{"formula": "Cu3TaS4", "sg": "#215", "case": "on the lattice of Cu3TaSe4", "xc": "PBE", "remark": "without LO-TO splitting", "highest Γ-point phonon frequency [cm^-1]": 412, "experimental value": "Cu3TaS4 (P-43m): highest zone-centre phonon = 413 cm⁻¹ (nanostructure, Raman)"}
{"formula": "rocksalt BaS", "sg": "#225", "case": "+1.5% biaxial strain in the (001) plane", "xc": "PBE", "lowest ω_opt(Γ) (< 0 if imaginary) [cm^-1]": 118.5, "ε∞ (isotropic average)": 4.705, "experimental value": "unstrained BaS (rock-salt, Fm-3m): electronic permittivity = 4.64"}
{"formula": "rutile GeO2", "xc": "r2SCAN+D3(BJ)", "remark": "doubtful: it includes the strain energy of another functional's geometry", "energy relative to the Fd-3m phase [meV/atom]": -314.0}
{"formula": "Ga3AlN4", "sg": "#215", "case": "+2% biaxial strain in the (001) plane", "xc": "PBEsol", "lowest ω_opt(Γ) (< 0 if imaginary) [cm^-1]": 187.9, "ε∞ (isotropic average)": 5.611, "orientationally averaged refractive index in the long-wavelength limit": 2.369, "linear birefringence (e-ray index minus o-ray index)": -0.008}